In experiments on unstrained CdTe (F-43m), the volume is 34.01 Å³/atom (diffraction). Calculations on zinc-blende cadmium(II) telluride (+0.8% uniaxial strain along [110]) with PBEsol+D3 yield a volume of 32.9 A^3/atom.